1. NbTi2C2Si (P-6m2): PET-OMat-S (machine-learned potential) bulk modulus 196 GPa
2. InGaS2 (Pmn21): PET-OMAD-S (machine-learned potential) bulk modulus 32 GPa
3. cubic CoPt (Pm-3m, cubic): EAM (force field) (remark: doubtful: the cell is unstable against strain in DFT) bulk modulus 233 GPa
4. Ti4CN3 (Pm-3m), at 7.5 GPa: DFT-PBEsol bulk modulus 325 GPa
5. B1 ScSb: DFT-PBE bulk modulus 66 GPa [measured: bulk modulus = 58 GPa (powder, synchrotron X-ray diffraction under pressure)]
6. tetragonal ScBN2 (P4/mmm, tetragonal): DFT-PBEsol bulk modulus 219 GPa
7. AuCl (P42/ncm): optB88-vdW bulk modulus 20 GPa
8. monoclinic YInN2 (Pm, monoclinic): PET-OMat-S (machine-learned potential) bulk modulus 150 GPa
9. wurtzite InSb (P63mc, hexagonal): BLYP bulk modulus 29 GPa [measured: InSb (F-43m): bulk modulus = 48.1 GPa (single crystal, 0 K, ultrasonic pulses)]
10. tetragonal Pb2SnTiO6 (P4/mmm, tetragonal): MACE-MPA-0 (machine-learned potential) bulk modulus 161 GPa
11. tetragonal CoGa2 (P4/mmm, tetragonal): DFT-PBE bulk modulus 116 GPa
12. rhombohedral Ti2S3Te (R-3m, rhombohedral): SevenNet-l3i5 (machine-learned potential) bulk modulus 45 GPa